| Compound | Symmetry | System | measured | Method | Remark | Result |
|---|---|---|---|---|---|---|
| wurtzite indium nitride | P6₃mc, No. 186 | - | Knoop hardness = 1140 kgf/mm² (wurtzite), Debye temperature = 660 K (calorimetric, fit over narrow temperature range, heat capacity Debye fit); InN (P63mc): C44 = 55 GPa (film, grazing-incidence inelastic x-ray scattering) | rev-vdW-DF2 | - | elastic constant C44 45.27 GPa; Poisson's ratio (Hill average) 0.321; Vickers hardness (empirical estimate) 7.772 GPa; longitudinal speed of sound in a polycrystal 5.375 km/s; transverse speed of sound in a polycrystal 2.760 km/s; elastic Debye temperature 366.5 K |
| InGaAlSb₃ | P3m1, No. 156 | - | - | PBE | doubtful | elastic constant C44 21.93 GPa; Poisson's ratio (Hill average) 0.278; Vickers hardness (empirical estimate) 3.369 GPa; longitudinal speed of sound in a polycrystal 3.827 km/s; transverse speed of sound in a polycrystal 2.122 km/s; elastic Debye temperature 221.2 K |
| ordered LiIn₀.₅Al₀.₅S₂ | I4̄, No. 82 | - | - | PET-MAD-S 1.6 (machine-learned potential) | - | elastic constant C44 31.87 GPa; Poisson's ratio (Hill average) 0.292; longitudinal speed of sound in a polycrystal 5.100 km/s; transverse speed of sound in a polycrystal 2.765 km/s; elastic Debye temperature 331.3 K |
| body-centered cubic molybdenum | - | - | C44 = 110 GPa (bcc) | PBEsol | - | elastic constant C44 105.7 GPa |
| ordered CdS₀.₂₅Se₀.₅Te₀.₂₅ | P3m1, No. 156 | - | - | PBE | - | elastic constant C44 12.10 GPa; Poisson's ratio (Hill average) 0.354; longitudinal speed of sound in a polycrystal 3.441 km/s; transverse speed of sound in a polycrystal 1.634 km/s; elastic Debye temperature 175.4 K |
| Ga₂AlBN₄ | R3m, No. 160 | - | - | PET-OMat-S (machine-learned potential) | - | elastic constant C44 97.20 GPa |
| LaYAl₂O₆ | P4/mmm, No. 123 | - | - | MACE-MPA-0 (machine-learned potential) | - | elastic constant C44 135.9 GPa |
| Mo₂Al₃ | I4/mmm, No. 139 | - | - | PET-MAD-S 1.6 (machine-learned potential) | - | elastic constant C44 81.67 GPa; Poisson's ratio (Hill average) 0.295 |
| Li₃Pb | Fm3̄m, No. 225 | - | - | r2SCAN | - | elastic constant C44 33.35 GPa; Poisson's ratio (Hill average) 0.225 |
| ordered InP₀.₅As₀.₅ | P3m1, No. 156 | - | - | PET-OMat-S+D3(BJ) (machine-learned potential) | - | elastic constant C44 23.07 GPa; Poisson's ratio (Hill average) 0.295; Vickers hardness (empirical estimate) 4.139 GPa; longitudinal speed of sound in a polycrystal 4.276 km/s; transverse speed of sound in a polycrystal 2.307 km/s; elastic Debye temperature 255.4 K |
| BaGa₂Si₂O₈ | P3̄, No. 147 | - | - | SevenNet-l3i5 (machine-learned potential) | - | elastic constant C44 25.10 GPa; Poisson's ratio (Hill average) 0.325; longitudinal speed of sound in a polycrystal 5.682 km/s; transverse speed of sound in a polycrystal 2.894 km/s; elastic Debye temperature 385.4 K |
| ZrAgZnC₂ | I4̄m2, No. 119 | - | - | PET-OMAD-S (machine-learned potential) | - | elastic constant C44 0.97 GPa |
| iron (Fe) | Fm3̄m, No. 225 | - | Fe (Im-3m): longitudinal speed of sound = 5960 m/s (298 K, Armco iron); Fe (cubic): transverse speed of sound = 3.23 km/s (0 K); Fe (phase not stated): Debye temperature = 470 K (low temperature limit); Fe (α, Im-3m): Poisson's ratio = 0.29 (298 K) | PBEsol | doubtful | elastic constant C44 279.1 GPa; Poisson's ratio (Hill average) 0.242; longitudinal speed of sound in a polycrystal 7.837 km/s; transverse speed of sound in a polycrystal 4.573 km/s; elastic Debye temperature 704.4 K |
| Al₃AsS₃ | R3m, No. 160 | - | - | MACE-MPA-0 (machine-learned potential) | - | elastic constant C44 18.13 GPa; Poisson's ratio (Hill average) 0.323; longitudinal speed of sound in a polycrystal 4.303 km/s; transverse speed of sound in a polycrystal 2.199 km/s; elastic Debye temperature 268.1 K |
| B4 magnesium oxide | - | lattice fixed to that of ZnO | MgO (phase not stated): Poisson's ratio = 0.18 (zero pressure); unstrained MgO (Fm-3m): transverse speed of sound = 6.041 km/s; unstrained MgO (cubic, Fm-3m): Debye temperature = 950 K (single crystal); unstrained MgO (rock salt, Fm-3m): longitudinal speed of sound = 9.707 km/s (300 K, Hill average of single-crystal elastic constants, ultrasonic pulse) | MACE-MPA-0 (machine-learned potential) | - | elastic constant C44 50.48 GPa; Poisson's ratio (Hill average) 0.290; longitudinal speed of sound in a polycrystal 8.126 km/s; transverse speed of sound in a polycrystal 4.417 km/s; elastic Debye temperature 633.5 K |
| La₂MnAlO₆ | P4/mmm, No. 123 | - | - | PET-OMat-S (machine-learned potential) | - | elastic constant C44 102.2 GPa |
| bcc potassium | - | - | C44 = 1.88 GPa (single crystal, 298 K, adiabatic), Poisson's ratio = 0.35 (bcc, polycrystal, derived from measured elastic moduli) | vdW-DF | - | elastic constant C44 4.07 GPa; Poisson's ratio (Hill average) 0.324 |
| Ga₃P₂As | P3m1, No. 156 | lattice fixed to that of In₃P₂As | - | PBE | doubtful | elastic constant C44 28.73 GPa; Poisson's ratio (Hill average) -0.028; longitudinal speed of sound in a polycrystal 4.060 km/s; transverse speed of sound in a polycrystal 2.910 km/s; elastic Debye temperature 310.7 K |
| MnFe₃ | R3̄m, No. 166 | - | - | PET-OMat-S (machine-learned potential) | - | elastic constant C44 73.11 GPa; Poisson's ratio (Hill average) 0.292; longitudinal speed of sound in a polycrystal 5.820 km/s; transverse speed of sound in a polycrystal 3.154 km/s; elastic Debye temperature 468.5 K |
| AgTaS₃ | R3c, No. 161 | - | - | PET-OMAD-S+D3(BJ) (machine-learned potential) | - | elastic constant C44 22.97 GPa; Poisson's ratio (Hill average) 0.435; longitudinal speed of sound in a polycrystal 4.136 km/s; transverse speed of sound in a polycrystal 1.405 km/s; elastic Debye temperature 178.7 K |
| ZrSi₅C₆ | R3, No. 146 | - | - | PET-OMAD-S (machine-learned potential) | - | elastic constant C44 122.0 GPa; Poisson's ratio (Hill average) 0.245; longitudinal speed of sound in a polycrystal 9.671 km/s; transverse speed of sound in a polycrystal 5.619 km/s; elastic Debye temperature 829.9 K |
| Mn3ZnF8 | P-42m | - | - | PET-OMat-S (machine-learned potential) | - | elastic constant C44 12.25 GPa; Poisson's ratio (Hill average) 0.392; longitudinal speed of sound in a polycrystal 5.108 km/s; transverse speed of sound in a polycrystal 2.152 km/s; elastic Debye temperature 315.2 K |
| B2 NiAl | Pm-3m | - | C44 = 113 GPa (β2 (CsCl type), single crystal, 298 K), Poisson's ratio = 0.31 (CsCl type (B2)) | PBE | - | elastic constant C44 117.7 GPa; Poisson's ratio (Hill average) 0.307; longitudinal speed of sound in a polycrystal 6.601 km/s; transverse speed of sound in a polycrystal 3.482 km/s; elastic Debye temperature 504.3 K |
| Ga₃As₂P | P3m1, No. 156 | lattice fixed to that of In₃As₂P | - | PBEsol | doubtful | elastic constant C44 28.91 GPa; Poisson's ratio (Hill average) 0.006; longitudinal speed of sound in a polycrystal 3.907 km/s; transverse speed of sound in a polycrystal 2.754 km/s; elastic Debye temperature 295.4 K |
| WNb | Pm3̄m, No. 221 | under 4 GPa pressure | - | PBE | - | elastic constant C44 72.78 GPa; Poisson's ratio (Hill average) 0.346; longitudinal speed of sound in a polycrystal 5.161 km/s; transverse speed of sound in a polycrystal 2.504 km/s; elastic Debye temperature 327.8 K |
| ordered YGa₀.₅In₀.₅N₂ | R3m, No. 160 | - | - | MACE-MPA-0+D3(BJ) (machine-learned potential) | doubtful: the cell is unstable against strain in DFT | elastic constant C44 52.33 GPa; Poisson's ratio (Hill average) 0.342; longitudinal speed of sound in a polycrystal 5.947 km/s; transverse speed of sound in a polycrystal 2.917 km/s; elastic Debye temperature 417.1 K |
| ordered Mg₀.₅Zn₀.₅SnO₃ | R3, No. 146 | - | - | rigid-ion Morse (force field) | - | elastic constant C44 47.21 GPa; Poisson's ratio (Hill average) 0.312; longitudinal speed of sound in a polycrystal 6.159 km/s; transverse speed of sound in a polycrystal 3.222 km/s; elastic Debye temperature 477.7 K |
| CaF2-type cobalt disilicide | - | - | C44 = 84 GPa (single crystal, 298 K, ultrasonic) | vdW-DF-cx | - | elastic constant C44 87.67 GPa |
| Sn₅Ge₄C | R3m, No. 160 | - | - | GFN1-xTB (tight binding) | - | elastic constant C44 17.40 GPa |
| Ga₂AlP₂As | P3m1, No. 156 | - | - | PET-OMat-S (machine-learned potential) | - | elastic constant C44 40.15 GPa |
| B2 AlRu | Pm3̄m, No. 221 | - | Poisson's ratio = 0.28 (polycrystal, experimental column of Table 8) | optB88-vdW | - | elastic constant C44 117.3 GPa; Poisson's ratio (Hill average) 0.280; longitudinal speed of sound in a polycrystal 6.562 km/s; transverse speed of sound in a polycrystal 3.625 km/s; elastic Debye temperature 504.3 K |
| ordered AlAs₀.₅Sb₀.₅ | P3m1, No. 156 | - | - | PET-OMat-S+D3(BJ) (machine-learned potential) | - | elastic constant C44 25.88 GPa |